Simulation summary

tetragonal MgLa2Al7 (No. 115) was studied in r²SCAN, where its volume equals 21.8 Å³ per atom.
tetragonal LaSnN (No. 129) was studied in DFT-LDA, where its energy of formation equals -0.86 eV per atom.
Within PET-OMAD-S (machine-learned potential), cubic MgRhZnGa (No. 216) is found to have a volume of 14.5 Å³ per atom.
tetragonal CsAgC2 (No. 123) was studied in GGA-PBEsol, where its shear modulus (Hill average) equals 12.24 GPa, its Young's modulus (Hill average) equals 31.89 GPa, its elastic constant C11 equals 22.70 GPa, its elastic constant C12 equals 13.71 GPa and its elastic constant C13 equals 0.80 GPa.
NbRu2Ti (Fm-3m) was studied in HSE, where its energy of formation equals -0.67 eV per atom.
cubic Cu2As (No. 225) was studied in GAM, where its energy of formation equals 0.27 eV per atom.
hexagonal V2NAs (No. 194) was studied in HISS+SOC (remark: doubtful: it relaxed to a cell whose proportions differ from the given one's by over 8%), where its density of states within about 0.2 eV of the Fermi level equals 0.400 states/eV per atom.
Within HSE, tetragonal ZnCN2 (No. 122) is found to have a volume of 13.4 Å³ per atom. When it is measured, the volume is 13.16 Å³/atom (293 K, diffraction).
monoclinic Hg2ZnSTe2 (No. 8) was studied in PET-MAD-S 1.6 (machine-learned potential), where its shear modulus (Hill average) equals 16.92 GPa, its Young's modulus (Hill average) equals 45.26 GPa, its Poisson's ratio (Hill average) equals 0.338, its longitudinal speed of sound in a polycrystal equals 3.133 km/s, its transverse speed of sound in a polycrystal equals 1.550 km/s and its elastic Debye temperature equals 167.4 K.
Within r²SCAN, rhombohedral LaC3O6H3 (No. 160) is found to have a calculated band gap of 4.75 eV.
Within vdW-DF2, AlB2-type YB2 is found to have a volume of 12.5 Å³ per atom. Experiment gives it a volume of 11.98 Å³/atom (diffraction).
tetragonal WZnAl2 (No. 119) (P = 10 GPa) was studied in HISS (remark: without LO-TO splitting), where its top optical phonon equals 403 cm⁻¹.
orthorhombic VNb2CN2 (No. 38) was studied in HSE, where its calculated band gap equals 0.00 eV.
orthorhombic V2Al (No. 63) was studied in GGA-PBEsol (remark: without LO-TO splitting), where its top optical phonon equals 390 cm⁻¹.
Within vdW-DF, La2Ir (P-3m1) is found to have an energy of formation of -0.63 eV per atom.
YAlO3 perovskite was studied in r²SCAN, where its calculated band gap equals 6.26 eV.
MgHg4STe4 (Imm2) was studied in optB86b-vdW (remark: doubtful: it includes the strain energy of another functional's geometry), where its energy of formation equals -0.28 eV per atom.
monoclinic Fe5Rh (No. 12) was studied in HSE, where its density of states within about 0.2 eV of the Fermi level equals 0.371 states/eV per atom, its spin polarisation near the Fermi level equals -48.56 % and its largest spin moment on one atom equals 3.221 μB.
Within optPBE-vdW, trigonal ordered W0.5Mo0.5S1.5Te0.5 (No. 156) is found to have a lowest optical phonon at the zone centre (negative if imaginary) of 20.83 cm⁻¹.
L21 ScAg2In was studied in r²SCAN, where its density of states within about 0.2 eV of the Fermi level equals 0.372 states/eV per atom, its mean Fermi velocity equals 6.444 10⁵ m/s, its Drude plasma energy (mean over directions) equals 4.672 eV and its resistivity times mean free path, ρλ (mean over directions) equals 15.02 10⁻¹⁶ Ω m².
Within PET-OMAD-S (machine-learned potential), tetragonal Mg3Rh2Cu (No. 123) is found to have a volume of 14.7 Å³ per atom.
trigonal CaLa2Te3 (No. 164) was studied in r2SCAN+rVV10, where its volume equals 33.2 Å³ per atom.
Mg5SSe4 (I4/mmm) (-0.75% biaxial strain in the (001) plane) was studied in BLYP, where its energy relative to the unstrained cell equals 1.205 meV/atom and its mean in-plane stress, positive in tension equals -0.960 GPa.
monoclinic ordered In0.75Al0.25Sb0.75As0.25 (No. 8) was studied in PET-OMat-S (machine-learned potential), where its bulk modulus equals 42 GPa.